Calculations on potassium lanthanum sulfide(112̄0) surface in R3̄m (film thickness 8.5 Å) with GW (G₀W₀@r2SCAN) yield a calculated Eg of 4.87 eV. In the lab, KLaS2 (R-3m) shows a band gap of 3.82 eV (doped, band edge in photoluminescence excitation). With optB88-vdW, we obtain for a neutral B interstitial in Pt2Cu3 in C2/m (30-atom cell) a near-Fermi-level density of states (DOS, window half-width ≈ 0.4 eV) of 0.512 states/eV per atom. With v2-sregTM, we obtain for a slab cut parallel to the (112̄0) plane of Pt₂PdTe₆ (thickness ≈ 10 Å, indexed as {10-10} in the underlying hexagonal cell, Se substituted for the outermost Te) a calculated Eg of 0.00 eV. With DFT-PBEsol, we obtain for Mg₂PbCu₂In₂ in C2/m a near-Fermi-level density of states (DOS, window half-width ≈ 0.4 eV) of 0.366 states/eV per atom.